compound	symmetry	system	method	remark	result	experiment
Cu5Ru	C2/m	(100)-oriented surface, film thickness 15.4 Å	HSE06	doubtful: it includes the strain energy of another functional's geometry	E_surf 1.51 J/m2	-
SnCaN2	R-3m	-	SevenNet-0 (machine-learned potential)	-	C44 43.99 GPa; ν (Hill average) 0.317; longitudinal sound velocity v_l (polycrystalline) 5.814 km s⁻¹; transverse acoustic velocity v_T in polycrystalline form 3.011 km s⁻¹; Debye temperature Θ_D from the average sound velocity 422.8 K	-
Hg2MgS3	Imm2	(010)-oriented surface, film thickness 6.1 Å	LDA	-	E_surf 0.42 J/m2	-
NaH3O2	Pbca	sheet, 1L	HSE06+D3	-	valence band maximum below the vacuum level 6.80 eV	-
Sc3Mg5	Cmmm	V_Sc (q = 0) (14-fold site), Mg-rich environment, 32 atoms per supercell	r2SCAN	-	defect formation energy 1.23 eV	-
RuW4V5	-	(101) film, ~9 Å thick ({510} of the parent cubic lattice)	r2SCAN	-	workfunction 3.86 eV	-
Ir8Nb	I4/mmm	(110)-oriented surface, film thickness 17.4 Å	r2SCAN	-	E_surf 3.00 J/m2	-
A15 AlNb3	Pm-3n	-	PBEsol	-	E_f -0.18 eV/atom	formation enthalpy = -77 kJ/mol (powder, 298 K, Knudsen effusion vapour pressure)
eulytine (Bi4Si3O12)	-	Zr_Bi, 1/8 substitution	r2SCAN	-	cell length a 10.26 Å; avg. dopant–NN distance (3 neighbors) 2.072 Å; relative change in volume per atom -1.448 %	-
D022 TiAl3	I4/mmm	V substituting for Ti, 1 in 9	HSE06	-	density of states N(E) averaged over approximately E_F ± 0.4 eV 0.325 states/eV per atom	-
AlPtCoMn	F-43m	(110)-oriented surface, film thickness 8.4 Å	PBEsol	-	workfunction 4.82 eV	-
Hf5ScC6	-	(010) film, ~10 Å thick ({110} of the parent cubic lattice)	PBEsol	-	density of states N(E) averaged over approximately E_F ± 0.2 eV 0.378 states/eV per atom	-
EuH2	Pnma	(001)-oriented surface, film thickness 10.4 Å	PBEsol	-	largest local magnetic moment (spin contribution) 6.617 μ_B	-
SnO2	Pnma	(001)-oriented surface, film thickness 5.6 Å	PBEsol	-	valence band maximum below the vacuum level 7.90 eV	SnO2 (P42/mnm): ionisation energy = 8.6 eV
ordered Sn0.75Si0.25O2	P3m1	-	MS2	-	E_f -1.68 eV/atom	-
Ga2ZnV	I-4m2	(100)-oriented surface, film thickness 5.4 Å	HSE06	-	density of states N(E) averaged over approximately E_F ± 0.2 eV 0.401 states/eV per atom; spin polarisation near the Fermi level -7.97 %; largest local magnetic moment (spin contribution) 2.465 μ_B	-